- Sc2S3 in Fddd: DFT-PBEsol average volume per atom 20.5 Å^3/atom
- Ta9Mo in #12: DFT-r2SCAN average volume per atom 17.8 Å^3/atom
- TiGe2 in #180: PET-MAD-S 1.6 (machine-learned potential) average volume per atom 15.8 Å^3/atom [observed: TiGe2 (Fddd): volume 15.97 Å³/atom (diffraction)]
- PdNiGeSi in Pmc21: DFT-PBEsol average volume per atom 13.8 Å^3/atom
- YTe2 in #12: DFT-r2SCAN average volume per atom 30.9 Å^3/atom
- Ti2Ag in #10: PET-OMat-S (machine-learned potential) average volume per atom 17.2 Å^3/atom
- Cu2MgZnP4O14 in #5: MACE-MPA-0 (machine-learned potential) average volume per atom 11.3 Å^3/atom
- NaLi2TeF in #123: DFT-r2SCAN average volume per atom 16.8 Å^3/atom
- TiVC in #109: PET-OMat-S (machine-learned potential) average volume per atom 12.1 Å^3/atom
- α-ThCl4: r2SCAN+D4 average volume per atom 26.8 Å^3/atom [observed: ThCl4 (I41/amd): volume 26.98 Å³/atom (diffraction)]
- ZrTiO4 in #119: MACE-MPA-0 (machine-learned potential) average volume per atom 13.4 Å^3/atom
- RhCo in P4/mmm: DFT-PBEsol average volume per atom 12.0 Å^3/atom
- Sc2CuC2 in #12: MACE-MPA-0 (machine-learned potential) average volume per atom 13.3 Å^3/atom
- ZrHgS2 in #15: DFT-PBEsol average volume per atom 24.7 Å^3/atom
- Hf2TiNi2 in #71: DFT-r2SCAN average volume per atom 16.4 Å^3/atom
- YFe2GeP in #107: DFT (LDA) average volume per atom 14.0 Å^3/atom
- CoSn4 in #68: PET-OMat-S (machine-learned potential) average volume per atom 22.9 Å^3/atom
- In3AlP2As2 in Fmm2: DFT-PBEsol average volume per atom 25.3 Å^3/atom
- NdRu2Ge2 in #139: DFT-r2SCAN average volume per atom 18.3 Å^3/atom
- Mg2Cd2HgSSe4 in #6: PET-MAD-S 1.6 (machine-learned potential) average volume per atom 27.2 Å^3/atom
- Y3LuS3O4 in Amm2: DFT-r2SCAN average volume per atom 16.7 Å^3/atom
- HfNbPt2Ge2 in Pmn21: DFT-r2SCAN average volume per atom 16.3 Å^3/atom
- Al5P4Sb in I-4: SevenNet-0 (machine-learned potential) average volume per atom 22.1 Å^3/atom
- Sn5SSe4 in C2/m: DFT-PBEsol average volume per atom 25.8 Å^3/atom